First-principles data

compound & space group & system & method & remark & result & experiment \\
\hline
alpha-cristobalite SiO2 & P4_12_12 & uniaxial strain ∥ [100]: +2.4% & PBEsol & - & volume 15.4 Å3/atom & unstrained SiO2 (P41212): volume = 14.36 Å³/atom (301 K, diffraction) \\
AlCo6Ge3Si3 & P-6m2 & at 3 GPa & PBE & doubtful: the average over energy may be far from the value at the Fermi level itself, and can even change the other way & average DOS within approximately ±0.4 eV of the Fermi level 0.532 states/eV per atom & - \\
ScTaO4 & P2_1/c & - & PBE & - & ΔE_f -3.19 eV per atom & - \\
La3FeAl2O9 & P4/mmm & uniaxial ε_[001] = +3%, ε_⊥ = 0 & PBE & doubtful & maximum atom-resolved spin moment 3.036 μB; strain energy per atom 5.617 meV/atom & - \\
Ta3CN2 & Amm2 & ε_biax = -1.2% in the (001) plane & PBEsol & - & cell length a 2.877 angstrom; unit cell dimension b 9.043 angstrom; c-axis lattice parameter 5.218 angstrom; theoretical density 14.26 g cm⁻³; average distance from each atom to its closest neighbor 2.080 angstrom; shortest C–neighbor distance in the first coordination shell 2.077 angstrom & - \\
ordered Cs0.5Rb0.5 & P4/mmm & -3.6% (001) biaxial strain, out-of-plane dimension fixed & PBE & - & lowest zone-center optical phonon frequency (negative if imaginary) 38.78 cm-1 & - \\
Al4P2AsSb & Pmm2 & +1.5% uniaxial strain along [100] & WC & - & theoretical bandgap energy 0.63 eV & - \\
Cd3Zn3S5Se & Pmm2 & at 12 GPa & PBEsol & - & cell length a 3.554 angstrom; unit cell dimension b 5.110 angstrom; c-axis lattice parameter 10.81 angstrom; theoretical density 6.537 g cm⁻³; average distance from each atom to its closest neighbor 2.469 angstrom; shortest Se–neighbor distance in the first coordination shell 2.555 angstrom & - \\
Ba2FeTaO6 & P4/mmm & - & PBEsol & not the ground state & cell length a 3.982 angstrom; c-axis lattice parameter 8.282 angstrom; theoretical density 7.681 g cm⁻³; average distance from each atom to its closest neighbor 2.133 angstrom & - \\
Ag6GaSb & Pmm2 & uniaxial strain ∥ [100]: -2.25% & r²SCAN & - & volume 18.2 Å3/atom & - \\
Fe4GaS8 & F-43m & - & r²SCAN & not the ground state & average DOS within approximately ±0.4 eV of the Fermi level 0.317 states/eV per atom; spin polarization P close to the Fermi level 43.47 %; maximum atom-resolved spin moment 1.808 μB & - \\
Pb2SnSe3 & P-3m1 & constrained to the Pb2SnS3 lattice & PBE & doubtful & C44 61.17 GPa; VRH Poisson's ratio 0.298; v_L (polycrystal) 3.809 km/s; shear sound speed (polycrystalline) 2.044 km/s; elastic-constant Debye temperature T_D 228.2 K & - \\
SrTi2SnO6 & R32 & - & HSE06 & - & theoretical lowest direct band-gap energy E_dir 2.341 eV & - \\
ZrTe2 & P-3m1 & -0.75% biaxial strain in the (0001) plane & PBE+D3(BJ) & - & theoretical bandgap energy 0.00 eV & - \\
Mg2ZnO3 & P-6m2 & - & r²SCAN & - & average electron effective mass 0.33 m_e & - \\
Re2SSe2Te & P3m1 & - & PBE+D3(BJ) & - & average DOS within approximately ±0.2 eV of the Fermi level 0.765 states/eV per atom; spin polarization P close to the Fermi level 16.37 %; maximum atom-resolved spin moment 0.254 μB & - \\